First-principles data

Calculations on Cs2V3O8 (P4bm) with derived from the RPA on the spins' coupling (on r2SCAN+U's orbitals) (remark: too small to rank the orders) yield a RPA stabilisation of the most favourable antiparallel state with respect to the ferromagnet of 0.0 meV per magnetic atom. With DFT-r2SCAN, we obtain for ordered ZrSb0.5P0.5 (P6_3/mmc, hexagonal) a magnetic moment of 0.00 Bohr magnetons per atom. Calculations on a (100)-oriented MgZr2O5 surface (C2/c, monoclinic) with DFT-r2SCAN yield a surface formation energy of 1.20 J m⁻². With r2SCANh, we obtain for Ag3NiF6 (P2_1/c, monoclinic) a calculated Eg^dir of 1.34 eV, a theoretical density of 6.19 g/cc and an energy relative to competing phases of 3 meV/atom. With r2SCANh, we obtain for Zn3WN4 (Pmn2_1, orthorhombic) a calculated bandgap energy of 3.75 eV. In the lab, Zn3WN4 (Pmn21) shows a band gap of 4.0 eV (powder, diffuse reflectance). Calculations on rock salt strontium sulfide (Fm-3m, cubic) with DFT-HSE06 yield a calculated bandgap energy of 3.47 eV. In experiments on it, the band gap is 4.1 eV. Calculations on potassium nickel phosphate (KNiPO4) (Pna2_1, orthorhombic) with r2SCAN+U yield an average volume per atom of 14.0 Å3/atom. When it is measured, the volume is 14.12 Å³/atom (diffraction). With DFT-r2SCAN, we obtain for BiAl(BO3)2 (C2, monoclinic) a formation energy per atom of -2.46 eV/atom. With DD-r2SCANH with spin-orbit coupling, we obtain for NaGaSn2N4 (I-42m, tetragonal) a DD-r2SCANH minimum direct gap minus fundamental gap of 0.00 eV. With DFT-r2SCAN, we obtain for a (011)-oriented Ca2Rh5B4 surface (Fmmm, orthorhombic) a surface formation energy of 1.91 J m⁻². With DFT (LDA), we obtain for CaCuBi (P6_3/mmc, hexagonal) (compare: mixture) a LDA equilibrium volume of 22.95 Å3/atom and an E_form calculated within the LDA of -0.523 eV/atom. With DFT-r2SCAN, we obtain for Ti10Al3Sb3 (Fmm2, orthorhombic) a calculated bandgap energy of 0.00 eV.